S4SnZr (110) [Imma], 7.7 Å slab | optB88-vdW (remark: doubtful: it includes the strain energy of another functional's geometry) | γ_surf 0.50 J m-2
gallium antimonide (100) [I-4m2], 16.6 Å slab | GGA-PBE | density of states N(E) averaged over approximately EF ± 0.2 eV 0.439 states/eV per atom
ordered In0.75Al0.25P0.5As0.5 [Pmm2] | HSE06@PBE | calculated maximum bandgap in the neighbourhood of the Fermi energy 1.213 eV | calculated energy of the lowest unoccupied state relative to the highest occupied state 1.213 eV
ordered Sc0.6In0.4N [C2/m] | GGA-PBE | length of lattice vector a 10.28 Å | lattice parameter b 4.592 Å | unit-cell parameter c 7.244 Å | cell angle beta (conventional cell) 134.8 °
ordered PbSe0.5Te0.5 (11-20) [R-3m], 6.6 Å slab | GGA-PBEsol | ⟨dNN⟩ 3.014 Å | slab thickness between the outermost nuclei 4.507 Å | shortest interatomic distance d_min 2.954 Å
ZrWC [P3m1], Ti substituting for Zr, 1 in 9 | GGA-PBE | ΔE_sub -0.17 eV
Ga2InN3 [P3m1], manganese substituting for gallium (site 1 of 4), 1 out of 12 | r²SCAN (remark: doubtful: it includes the strain energy of another functional's geometry) | ΔE_sub 1.10 eV
ReO3-type aluminum fluoride, neutral fluorine vacancy, Al-rich case, periodic cell with 32 atoms | vdW-DF-C09 | defect formation enthalpy ΔHf 2.19 eV
ordered Mg0.25Zn0.75O (11-20) [P3m1], 6.5 Å slab | GGA-PBEsol | CBM depth below vacuum 4.15 eV
ordered Sn0.5Ge0.5O2 (100) [Pmn2_1], 9.2 Å slab | GGA-PBEsol | γ_surf 1.71 J m-2
yttrium tantalate [P2/c] | PBE0@PBE | calculated lowest direct bandgap 7.212 eV; vs observed: YTaO4 (C2/c): band gap = 5.0 eV (transmittance)
titanium oxybromide [Pmmn] | rev-vdW-DF2 | length of lattice vector a 3.365 Å | lattice parameter b 4.020 Å | unit-cell parameter c 7.961 Å | density ρ 4.434 g/cc | ⟨dNN⟩ 2.201 Å | mean layer spacing 7.961 Å; vs observed: a = 3.485 Å (short in-plane axis, on the paper's own axes), density = 4.22 g/cm³ (293 K, pycnometry)
AsGa2InP2 [Cc] | r²SCAN | average electron effective mass 0.09 mₑ
Cd2MgO3 (11-20) [P3m1], 3.4 Å slab | RPBE | IP 5.46 eV
Co2Fe2NiPt [P4/mmm] | GGA-PBE | net spin moment 1.72 μB per atom
AuMnSb [F-43m] | GGA-PBE (remark: not the ground state) | density of states N(E) averaged over approximately EF ± 0.4 eV 0.467 states/eV per atom | spin polarisation near the Fermi level -36.52 % | largest local spin magnetic moment μ_spin 4.052 μ_B; vs observed: ordered moment = 4.2 μB (for Mn)